Nb2CN (P4/mmm), +1.5% [001]/[110] shear strain by r2SCAN → mean distance to the nearest neighbour 2.222 Å, shortest distance from N to its first shell of neighbours 2.222 Å, longest distance from N to its first shell of neighbours 2.224 Å
hcp Ta by EAM (force field) (remark: doubtful: it relaxed to a cell whose proportions differ from the given one's by over 8%) → volume 17.7 Å³ per atom [measured: Ta (P-421m): volume = 18.34 Å³/atom (diffraction)]
LaNdCuO4 (I4mm), uniaxial [110] strain of -2.4% by PBE → volume 13.8 Å³ per atom
Cd3SeTe2 (Imm2), -1.5% isotropic strain within the (010) plane by HSE06@PBE → calculated band gap 1.18 eV
GeSi5 (P3m1), same cell size and shape as SnSi5 by PET-OMat-S (machine-learned potential) → shear modulus (Hill average) 54.93 GPa, Young's modulus (Hill average) 124.9 GPa, elastic constant C11 137.4 GPa, elastic constant C12 22.18 GPa, elastic constant C13 14.10 GPa, elastic constant C33 140.9 GPa
NiSnNb2O8 (C2/m), +0.5% biaxial strain in the (001) plane by PBE+U → hole mass (harmonic mean over directions) 1.473 m_e, largest spin moment on one atom 1.747 μB
HfNb2MoN4 (Cm), uniaxial [001] strain of -1.5% by PBE → density of states within about 0.2 eV of the Fermi level 0.323 states/eV per atom, energy relative to the unstrained cell 3.385 meV/atom, uniaxial stress, positive in tension -6.728 GPa
Sn3GeSi2N8 (Pm) by PBEsol → mean electron mass 0.24 electron masses
HfTi3NbN5 (R3m) by SevenNet-0 (machine-learned potential) → elastic constant C44 159.8 GPa
RbV2O5 (Pmmn) by PBEsol → net moment 0.12 μB per atom
BaSrTa2O6 (Amm2) by r2SCAN (remark: doubtful) → density of states at the Fermi level 0.251 states/eV per atom
Li2PbSn (P4/mmm) by PET-OMAD-S (machine-learned potential) → volume 20.6 Å³ per atom
CaHBO3 (P21/c), +2% biaxial strain in the (001) plane, other dimensions held by PBE → calculated band gap 4.79 eV
MgCd2Se3 (P21), uniaxial [010] strain of -0.5% by r2SCAN → hole mass (harmonic mean over directions) 0.396 m_e, energy relative to the unstrained cell 0.095 meV/atom, uniaxial stress, positive in tension -0.217 GPa
HfNbSe4 (P2/m) by PBE+D3(BJ) → density of states within about 0.2 eV of the Fermi level 0.422 states/eV per atom
high quartz (SiO2), -1.2% isotropic strain within the (10-10) plane by non-SCC DFTB (tight binding) → volume 12.9 Å³ per atom [measured: unstrained SiO2 (P6222): volume = 13.23 Å³/atom (diffraction)]
CaFe2AlC3 (P63/mmc) by PBE → net moment 0.00 μB per atom
Rb2K2Cr2O5 (P21/c) by PBE+U → energy of formation -1.77 eV per atom
LaFePtSi2 (I-4m2) by PBEsol → density of states within about 0.2 eV of the Fermi level 0.567 states/eV per atom
AlPO4 (I-4), -2% isotropic strain within the (001) plane by r2SCAN → calculated smallest direct gap 6.592 eV
PtS2 (P-3m1), +1% isotropic strain within the (0001) plane by GFN1-xTB (tight binding) → volume 16.3 Å³ per atom [measured: unstrained PtS2 (P-3m1): volume = 18.26 Å³/atom (diffraction)]
Sn2ZnSe3 (I4/mmm) by optB88-vdW → energy of formation -0.49 eV per atom
Al4SbAs3 (P-43m), -0.75% isotropic strain within the (001) plane by PET-OMAD-S+D3(BJ) (machine-learned potential) (remark: without LO-TO splitting) → top optical phonon 388 cm⁻¹
rock-salt GeSe (Fm-3m) by PBEsol → volume 22.4 Å³ per atom [measured: GeSe (Pnma): volume = 22.91 Å³/atom (diffraction)]
HfZr3Se8 (P-4m2) by r2SCAN+rVV10 → hole mass (harmonic mean over directions) 0.309 m_e
MoSSe, 2D sheet by PET-MAD-S 1.6 (machine-learned potential) → mean in-plane Young's modulus of the sheet 106.9 N/m
TiCrN2 (R-3m), at a pressure of 3 GPa by PBEsol → density of states within about 0.2 eV of the Fermi level 0.314 states/eV per atom, mean Fermi velocity 4.917 10⁵ m/s, spin polarisation near the Fermi level -34.87 %, largest spin moment on one atom 2.162 μB
InAlS3 (Cm), -1% uniaxial strain along [010] by B3LYP → calculated smallest direct gap 3.163 eV
MoS2, 2D sheet, uniaxial strain ε_xx = -0.5%, x ∥ shortest lattice vector by PBE → mean electron mass 0.46 electron masses
AgO (P42/mmc) by PBE → lowest optical phonon at the zone centre (negative if imaginary) 112.0 cm⁻¹
As2SeTe2 (R-3m) by PBE+D3(BJ) → volume 25.5 Å³ per atom
ilmenite-type KSbO3, +4.5% [0001]/[11-20] shear strain by PBE → mean electron mass 0.45 electron masses